Rb2HgO2 (I4/mmm): calculated and measured properties

Lattice constant a
- calculated, DFT (r2SCAN): 4.135 Å
- calculated, hybrid DFT (HSE06): 4.181 Å
- calculated, DFT (PBEsol): 4.118 Å
- experiment: 4.139 Å (diffraction)

Lattice constant c
- calculated, DFT (PBEsol): 14.2 Å
- calculated, DFT (r2SCAN): 14.25 Å
- calculated, hybrid DFT (HSE06): 14.29 Å
- experiment: 14.19 Å (diffraction)

Volume
- calculated, PET-OMat-S (machine-learned potential): 26.02 Å³/atom
- calculated, r²SCAN+D4: 24.07 Å³/atom
- calculated, PET-OMAD-S (machine-learned potential): 23.94 Å³/atom
- calculated, r²SCAN+rVV10: 23.63 Å³/atom
- calculated, MACE-MPA-0 (machine-learned potential): 25.7 Å³/atom
- calculated, DFT (PBEsol): 24.09 Å³/atom
- calculated, PET-OMat-S+D3(BJ) (machine-learned potential): 24.75 Å³/atom
- calculated, DFT (PBE): 25.83 Å³/atom
- calculated, hybrid DFT (HSE06): 24.96 Å³/atom
- calculated, DFT (LDA): 22.69 Å³/atom
- calculated, DFT (r2SCAN): 24.36 Å³/atom
- experiment: 24.20 Å³/atom (diffraction)
- experiment: 24.39 Å³/atom (diffraction)